Calculated properties

TM gives trigonal Au2 Co1 In1 Sn1 (P3m1) (non-spin-polarized) a density of states within about 0.4 eV of the Fermi energy of 0.752 states/eV per atom and an energy relative to the ferromagnetically initialized state of 80.33 meV per Co atom.

LDA predicts that orthorhombic Nb1 P1 (Pnma) has a density of states within about 0.4 eV of the Fermi energy of 0.513 states/eV per atom.

MS0 predicts that monoclinic Ca1 Pd1 Sn1 (P21/c) has a density of states within about 0.4 eV of the Fermi energy of 0.395 states/eV per atom.

TPSS gives orthorhombic Si1 Zr2 (Pnma) a density of states within about 0.4 eV of the Fermi energy of 0.978 states/eV per atom.

LDA predicts that monoclinic Cr1 N2 W1 (Cm) (ε_biax = -1.5% in the (001) plane) has a density of states within about 0.4 eV of the Fermi energy of 0.608 states/eV per atom and a largest local spin magnetic moment μ_spin of 1.480 μ_B.

LDA predicts that beta-Co (up-up-down-down magnetic structure) has a density of states within about 0.4 eV of the Fermi energy of 2.323 states/eV per atom, a largest local spin magnetic moment μ_spin of 0.005 μ_B and a relative energy vs. the run started with all spins parallel of 153.1 meV per Co atom. Experiment gives Co (cubic close-packed (fcc), nanocrystalline, Fm-3m) an ordered moment of 1.8 μB (film, 21.6 nm, for Co, 300 K, SQUID magnetometry).

HSE06 gives trigonal Cd1 Cu2 La2 Zn1 (P-3m1) a density of states within about 0.4 eV of the Fermi energy of 0.663 states/eV per atom.

rVV10 gives trigonal Pb2 S8 Ti1 V1 (P-3m1) (keeping the TiVSn2S8 lattice) a density of states within about 0.4 eV of the Fermi energy of 0.436 states/eV per atom, a spin polarisation in the vicinity of the Fermi level of 43.97 % and a largest local spin magnetic moment μ_spin of 1.181 μ_B.

PBEsol gives spinel CuRh2S4 a density of states within about 0.4 eV of the Fermi energy of 0.496 states/eV per atom.

PBEsol gives ZrNbW4Cr2N4 (I4mm) (-1.2% uniaxial strain along [001]) a density of states within about 0.4 eV of the Fermi energy of 0.354 states/eV per atom, an elastic strain energy of 2.834 meV/atom and a uniaxial stress σ (positive in tension) of -6.217 GPa.

optPBE-vdW gives CoPd4Ni8 (C2/m) a density of states within about 0.4 eV of the Fermi energy of 1.415 states/eV per atom, a spin polarisation in the vicinity of the Fermi level of -62.57 % and a largest local spin magnetic moment μ_spin of 1.832 μ_B.

LAK predicts that tetragonal Co1 Ni3 Pt2 Si6 (P4mm) (under uniaxial strain of +0.5% in the [110] direction) has a density of states within about 0.4 eV of the Fermi energy of 0.230 states/eV per atom.

LDA gives cubic Co4 Hf1 In4 Pt4 Zr3 (P-43m) (spin-parallel state) a density of states within about 0.4 eV of the Fermi energy of 0.746 states/eV per atom, a spin polarisation in the vicinity of the Fermi level of -16.55 % and a largest local spin magnetic moment μ_spin of 0.872 μ_B.

PBEsol+SOC gives NpSn3 (P4/mmm) (+1.5% biaxial strain in the (100) plane, other dimensions held) a density of states within about 0.4 eV of the Fermi energy of 1.490 states/eV per atom, a largest local spin magnetic moment μ_spin of 3.278 μ_B and a maximum absolute local orbital moment of 3.007 μ_B. As measured, unstrained NpSn3 (AuCu3 type, Pm-3m) has an ordered moment of 0.29 μB (for Np, from Mössbauer effect, not neutrons).

TPSS predicts that trigonal Co3 Ga2 Mn1 (P-3m1) (at 6 GPa) has a density of states within about 0.4 eV of the Fermi energy of 0.579 states/eV per atom, a spin polarisation in the vicinity of the Fermi level of 41.53 % and a largest local spin magnetic moment μ_spin of 2.875 μ_B.

PBEsol gives monoclinic Al8 Ir1 Rh5 (P2/m) ((001) in-plane biaxial strain of +1.5%, no out-of-plane cell relaxation) a density of states within about 0.4 eV of the Fermi energy of 0.440 states/eV per atom, an elastic strain energy of 7.741 meV/atom and an average in-plane stress (tensile positive) of 5.472 GPa.

PBEsol+SOC predicts that tetragonal Cr1 Ni9 Sc2 (P4/mmm) has a density of states within about 0.4 eV of the Fermi energy of 0.859 states/eV per atom, a largest local spin magnetic moment μ_spin of 1.154 μ_B and a maximum absolute local orbital moment of 0.012 μ_B.

r²SCAN predicts that orthorhombic Ge4 La3 Rh4 (Immm) has a density of states within about 0.4 eV of the Fermi energy of 0.519 states/eV per atom.

PBEsol predicts that monoclinic Ca3 In16 Mg1 (Pm) has a density of states within about 0.4 eV of the Fermi energy of 0.455 states/eV per atom.

PBEsol predicts that monoclinic Hf1 N4 Ti2 V1 (Cm) has a density of states within about 0.4 eV of the Fermi energy of 0.469 states/eV per atom and a largest local spin magnetic moment μ_spin of 0.568 μ_B.

LDA gives monoclinic Mo1 Nb2 Se8 W1 (Pm) (ε_biax = +1% in the (001) plane) a density of states within about 0.4 eV of the Fermi energy of 0.407 states/eV per atom.

WC predicts that tetragonal Ir3 Mn1 (I4/mmm) (moments aligned ↑↑↓) has a density of states within about 0.4 eV of the Fermi energy of 0.926 states/eV per atom, a spin polarisation in the vicinity of the Fermi level of 4.51 %, a largest local spin magnetic moment μ_spin of 2.458 μ_B and an energy relative to the ferromagnetically initialized state of -31.81 meV per Mn atom.

r²SCAN gives cubic Cu4 In1 Mn1 (F-43m) (spin-parallel state) a density of states within about 0.4 eV of the Fermi energy of 0.315 states/eV per atom, a spin polarisation in the vicinity of the Fermi level of 16.94 % and a largest local spin magnetic moment μ_spin of 4.018 μ_B. Experiment gives Cu4 In1 Mn1 (P63mc) an ordered moment of 4.5 μB (for Mn, at 22 K, by neutron diffraction).

r2SCAN+D3(BJ) gives orthorhombic As2 B5 Ga3 N6 (Pmm2) (keeping the Al3B5N6As2 lattice) a density of states within about 0.4 eV of the Fermi energy of 0.195 states/eV per atom.